GGA-PBE predicts that Rb6BiAs (P4/mmm) (3 GPa) (remark: doubtful) has a hole effective mass (harmonic mean over directions) of 0.869 m₀.

GGA-PBE gives Li2Fe3TeO8 (P63mc) ((0001) plane strained biaxially by +1.5%) a lattice parameter a of 6.045 Å, a lattice parameter c of 9.786 Å, a density of 4.687 g/cm3, an average nearest-neighbor distance of 1.975 Å, a d_min(Fe–first shell) of 1.975 Å and a longest Fe–X distance (X = first-shell neighbor) of 2.144 Å.

r2SCAN meta-GGA gives InAl2Sb3 (P1) (uniaxially strained by +4.5% along [001]) a hole effective mass (harmonic mean over directions) of 0.134 m₀, a strain energy of 14.96 meV/atom and a uniaxial stress (+ tensile, − compressive) of 3.378 GPa.

HSE06 hybrid DFT gives cubic potassium hexabromostannate a calculated band gap of 2.2 eV.

GGA-PBEsol gives Sc3AlN4 (I4/mmm) ((001) plane strained biaxially by +1%) (remark: doubtful) a lowest optical-branch frequency at the BZ center (negative for an imaginary mode) of -76.32 cm⁻¹.

PBE0@PBE gives MgZn7O8 (Pm) a calculated band gap of 3.5 eV.

PET-OMat-S (machine-learned potential) gives alpha-sodium disulfide a V/N of 23 Å^3/atom. In experiments on NaS (R-3m), the volume is 26.23 Å³/atom (diffraction).

r2SCAN meta-GGA predicts that Sr3Zr2NbO9 (P-3m1) has a calculated band gap of 0.0 eV.

GGA-PBEsol gives MgTiO3 (magnesium titanate) (C2/m) ((001) in-plane biaxial strain of +4.5%, no out-of-plane cell relaxation) (remark: without LO-TO splitting) an ω_max(Γ) of 766 cm⁻¹. Experimentally, unstrained MgTiO3 (R-3) has a highest zone-centre phonon of 714 cm⁻¹ (powder, 293 K, Raman spectroscopy).

GGA-PBE predicts that brownmillerite Sr2In2O5 (Ima2) (-1% uniaxial strain along [001]) has a V/N of 16 Å^3/atom. In experiments on unstrained Sr2In2O5 (Ima2), the volume is 15.46 Å³/atom (diffraction).

DFT-LDA predicts that fluorite-type tin dioxide has a calculated minimum direct band gap of 1.780 eV. Measurements on SnO2 (P42/mnm) find a band gap of 3.5 eV (approximate).

GGA-PBE predicts that Mg5CdO6 (C2/m) (+1.5% biaxial strain in the (001) plane) has a CBM effective mass of 0.32 m₀.